Simulation summary

- Li<sub>4</sub>AuH<sub>3</sub> (space group R-3m, #166): vdW-DF3-opt2 ΔE<sub>f</sub> -0.45 eV atom⁻¹
- Zr2Cd (space group I4/mmm): PBEsol density ρ 7.66 g/cm^3, density of states at the Fermi level 0.80 per eV per atom
- Sc<sub>3</sub>IF<sub>8</sub> (space group Amm2, #38): r2SCAN ΔE<sub>f</sub> -3.92 eV atom⁻¹
- Nb<sub>2</sub>Sb<sub>3</sub>O<sub>8</sub>(BO<sub>3</sub>) (space group P-1, #2): r2SCAN density ρ 5.26 g/cm^3, energy relative to competing phases 60 meV/atom, cohesive energy 5.56 eV atom⁻¹
- LiZn<sub>2</sub>BO<sub>4</sub> (space group I-42m, #121): r2SCAN highest hole effective mass in any crystal direction 3.15 m0, splitting between the top two valence bands at the VBM 0.14 eV, minimum energy separation to the next conduction band for states near the CBM 3.20 eV, minimum energy spacing between the highest and second-highest valence bands near the band edge 0.05 eV, magnitude of the exchange splitting of the conduction band edge 0.00 eV, absolute VBM offset between spin channels 0.00 eV
- RbMnS2 (space group C2/c): HSE06 computed smallest direct band-gap energy E<sub>g</sub>,dir 1.47 eV
- LiSiSb (space group F-43m): r2SCAN, from the optical spectrum intraband plasma energy ħω_p 4.51 eV
- MoTe2 (space group P21/m): r2SCAN+rVV10 atomic volume 26.1 Å³/atom [expt.: MoTe2 (P63/mmc): volume = 24.96 Å³/atom (diffraction)]
- SbTeI (space group Pnma): r2SCAN high-frequency dielectric constant 11.20
- LiIrS<sub>2</sub> (space group P-3m1, #164), temperature: 300: r2SCAN maximum directional lattice thermal conductivity at 300 K from the Boltzmann transport equation with r2SCAN 18.87 W/m-K, lattice thermal conductivity along the least conductive direction at 300 K (r2SCAN) 1.84 W/m-K, lattice thermal conductivity anisotropy κ<sub>max</sub>/κ<sub>min</sub> at 300 K (r2SCAN) 10.2, average LTC at 300 K excluding isotope scattering, from r2SCAN Boltzmann transport calculations 13.31 W/m-K, r2SCAN average phonon linewidth-to-frequency ratio at 300 K 2.1 %, relative coherence contribution to the lattice thermal conductivity at 300 K (BTE, r2SCAN) 1 %
- CeCoPt<sub>4</sub>Si (space group P4/mmm, #123): r2SCAN ΔE<sub>f</sub> -0.70 eV atom⁻¹
- KHTeO<sub>3</sub> (space group P2<sub>1</sub>, #4): r2SCAN density ρ 3.58 g/cm^3, energy relative to competing phases 43 meV/atom, cohesive energy 3.66 eV atom⁻¹
- CeNCl (space group P4/nmm, #129): r2SCAN net spin moment 0.00 μB/atom
- Li<sub>2</sub>RhSi<sub>2</sub> (space group I4/mmm, #139): r2SCAN computed bandgap energy 0.00 eV
- TlAu(SeO4)2 (space group C2/m): r2SCAN electronic part of the relative permittivity at the r²SCAN level 4.13
- Li<sub>2</sub>AuGe (space group F-43m, #216): anisotropic Eliashberg theory in PBEsol T<sub>c</sub> obtained by solving the anisotropic Eliashberg equations 0.6 K